Computed values

Calculations on monoclinic C6H10S2 (space group P21/c) with rVV10 yield an atomic volume of 10.5 Å3/atom.

Calculations on monoclinic tetracyanoethylene (space group P21/c) with rev-vdW-DF2 yield an atomic volume of 15.2 Å3/atom.

With GGA-PBEsol, we obtain for cubic Ni2GeS4 (space group Fd-3m) (+3% biaxial strain in the (001) plane) an atomic volume of 16.5 Å3/atom.

With GGA-PBEsol, we obtain for trigonal PdAu2In2 (space group P-3m1) an atomic volume of 20.0 Å3/atom.

With HISS+SOC, we obtain for tetragonal La2ZrO2 (space group I4/mmm) an atomic volume of 26.3 Å3/atom.

Calculations on tetragonal UNi2P2 (space group I4/mmm) (+2.25% uniaxial strain along [110]) with GGA-PBEsol yield an atomic volume of 13.7 Å3/atom.

Calculations on orthorhombic C3H20N4S10 (space group Fmm2) with r2SCAN+D3(BJ) yield an atomic volume of 13.5 Å3/atom.

With r2SCAN+rVV10, we obtain for fcc argon (space group Fm-3m) (at 6 GPa) an atomic volume of 23.7 Å3/atom.

Calculations on Pd7AlGe2 (space group I4/mmm) with r2SCAN meta-GGA yield an atomic volume of 15.6 Å3/atom.

Calculations on ZnCu2Ag (space group P4/mmm) with HSE12s yield an atomic volume of 14.2 Å3/atom.

Calculations on triclinic C4Cl4S3 (space group P-1) with r2SCAN+D3(BJ) yield an atomic volume of 20.7 Å3/atom. In experiments on C4Cl4S3 (P-1), the volume is 21.18 Å³/atom (180 K, diffraction).

With DFT-LDA, we obtain for AuSbTe2 (space group Amm2) an atomic volume of 26.3 Å3/atom.

Calculations on rhombohedral Y2IrPd3 (space group R-3m) (at 8 GPa) with PET-MAD-S 1.6 (machine-learned potential) yield an atomic volume of 17.4 Å3/atom.

With HSE06 hybrid DFT, we obtain for hexagonal FePtSi (space group P63/mmc) (remark: doubtful) an atomic volume of 13.8 Å3/atom.

With GGA-PBEsol, we obtain for Cu2SiSe4 (space group I-42m) an atomic volume of 21.2 Å3/atom.

With GGA-PBEsol, we obtain for rhombohedral MgCd2ZnTe4 (space group R3m) (R3m order with 10% unlike pairs) an atomic volume of 32.4 Å3/atom.

With r2SCAN meta-GGA, we obtain for tetragonal Ba2ScBiN6 (space group P4/mmm) (+1.6% uniaxial strain along [110]) an atomic volume of 16.2 Å3/atom.

With r2SCAN+rVV10, we obtain for orthorhombic SnFI (space group Pnma) (remark: doubtful: it relaxed to a cell whose proportions differ from the given one's by over 8%) an atomic volume of 26.9 Å3/atom.

Calculations on monoclinic Hf2S3 (space group C2/m) with WC yield an atomic volume of 19.2 Å3/atom.

With GGA-PBEsol, we obtain for trigonal Al2PSb (space group P3m1) an atomic volume of 24.5 Å3/atom.

With MACE-MPA-0 (machine-learned potential), we obtain for orthorhombic TaNb2Cr4Mo (space group Pmmm) an atomic volume of 14.8 Å3/atom.

With r2SCAN meta-GGA, we obtain for AuGaS2 (space group P42/m) an atomic volume of 28.6 Å3/atom.

With MACE-MPA-0 (machine-learned potential), we obtain for rhombohedral GeSb2Se2Te2 (space group R-3m) (at 0.5 GPa) an atomic volume of 27.0 Å3/atom.

With r2SCAN meta-GGA, we obtain for monoclinic YNi7Al4 (space group Pm) an atomic volume of 13.1 Å3/atom.